First-principles data

Q: What does PBE0 give for TiSnSrBaO6 [Pmm2]?
A: The calculated band gap is 5.46 eV.

Q: What does PBEsol give for ZnN2O6 [Pa-3] (remark: doubtful)?
A: The mean electron effective mass is 7.00 electron masses.

Q: What does r2SCAN give for InGaO3 [R3c] (+4.5% uniaxial strain along [0001])?
A: The volume is 11.3 Å³ per atom.
As measured, unstrained InGaO3 (P63/mmc) has a volume of 11.42 Å³/atom (diffraction).

Task: estimate the PET-OMat-S (machine-learned potential) result for TaNbN2 [Imm2] (Imm2 order with 58% unlike pairs).
Answer: volume 11.0 Å³ per atom

Task: estimate the HSEsol result for InSc5N6 [Cmmm].
Answer: calculated smallest direct gap 1.497 eV

Q: What does MACE-MPA-0 (machine-learned potential) give for AlTaO4 [Pbcn]?
A: The volume is 10.3 Å³ per atom.
In the lab, it shows a volume of 10.06 Å³/atom (diffraction).

Task: estimate the r2SCAN result for KYZr2O6 [Amm2].
Answer: density 4.776 g/cm³, mean distance to the nearest neighbour 2.145 Å, lattice constant a 8.282 Å, lattice constant b 5.762 Å, lattice constant c 5.923 Å and mean distance from the Zr site to its 6 nearest neighbours 2.090 Å

Task: estimate the PBEsol result for C15 Mn2Zr [Fd-3m].
Answer: density of states within about 0.2 eV of the Fermi level 1.093 states/eV per atom, spin polarisation near the Fermi level 35.07 % and largest spin moment on one atom 0.760 μB

Task: estimate the PBE+D3(BJ) result for ordered In1.5Al1.5N2Sb [P3m1].
Answer: density of states within about 0.4 eV of the Fermi level 0.205 states/eV per atom

Q: What does r2SCAN give for AlBN2 [P3m1] (at 20 GPa)?
A: The hole mass (harmonic mean over directions) is 0.960 m_e.

Q: What does vdW-DF-cx give for ScZr3 [Pm-3m] (+1.12% shear strain between [110] and [001])?
A: The density of states at the Fermi level is 1.623 states/eV per atom.

Q: What does WC give for Au9InSn2 [P2] (+3.6% biaxial strain in the (001) plane, other dimensions held)?
A: The density of states within about 0.4 eV of the Fermi level is 0.328 states/eV per atom.

Task: estimate the r2SCAN result for a free-standing 2D crystal of moly disulfide (MoS2) (+2.4% biaxial strain in its plane).
Answer: electron affinity 4.83 eV

Task: estimate the HSE06@PBE result for AlGa2PAs2 [Imm2] (+1% biaxial strain in the (001) plane).
Answer: calculated band gap 1.74 eV

Task: estimate the HSE06@PBE result for c-boron nitride (+2% biaxial strain in the (001) plane).
Answer: calculated smallest direct gap 10.09 eV
Experimentally, BN (hexagonal (layered), P63/mmc) has a smallest direct gap of 6.42 eV (film, 300 K, photocurrent excitation spectroscopy).

Q: What does PBEsol give for zinc-blende gallium monoarsenide [F-43m] (+1% biaxial strain in the (110) plane) (remark: without LO-TO splitting)?
A: The highest zone-center phonon frequency is 261 cm⁻¹.
Experiment gives unstrained GaAs (F-43m) a highest zone-centre phonon of 269 cm⁻¹ (far-infrared ellipsometry).